Benchmark for soda niter (NaNO3)

Volume: experiment: 12.48 Å³/atom (293 K, diffraction); 12.28 Å³/atom (diffraction); 12.50 Å³/atom (diffraction) | calculated: MACE-MPA-0 (machine-learned potential) 13.29 Å³/atom; MACE-MPA-0+D3(BJ) (machine-learned potential) 12.64 Å³/atom; PBE 13.11 Å³/atom; revPBE 14 Å³/atom; PET-OMAD-S (machine-learned potential) 12.48 Å³/atom; r2SCAN 12.18 Å³/atom; PBE+D3(BJ) 12.51 Å³/atom; PET-MAD-S 1.6 (machine-learned potential) 12.16 Å³/atom; PBEsol+D3(BJ) 11.98 Å³/atom; r2SCAN0 12.01 Å³/atom; LDA 11.3 Å³/atom; PBEsol 12.41 Å³/atom; PBE+D3 12.57 Å³/atom; HSE06 12.7 Å³/atom
Lattice constant c: experiment: 16.577 Å (diffraction) | calculated: PBE 17.04 Å; HSE06 16.83 Å; LDA 15.51 Å; r2SCAN 16.26 Å; PBEsol 16.44 Å
Formation energy: experiment: -467.9 kJ/mol, or -0.9699 eV/atom (formation enthalpy, 298 K) | calculated: the RPA on formation and cohesion (on r2SCAN's orbitals) -0.93 eV/atom; PBEsol -1.062 eV/atom; r2SCAN+rVV10 -1.05 eV/atom; MACE-MPA-0 (machine-learned potential) -1.123 eV/atom; MACE-MPA-0+D3(BJ) (machine-learned potential) -1.184 eV/atom; PBE -0.963 eV/atom; HSE06 -0.928 eV/atom; PBEsol+D3(BJ) -1.169 eV/atom; rev-vdW-DF2 -1.044 eV/atom; r2SCAN -1.001 eV/atom; r2SCAN0 -0.961 eV/atom; revPBE -1 eV/atom; SevenNet-0 (machine-learned potential) -0.996 eV/atom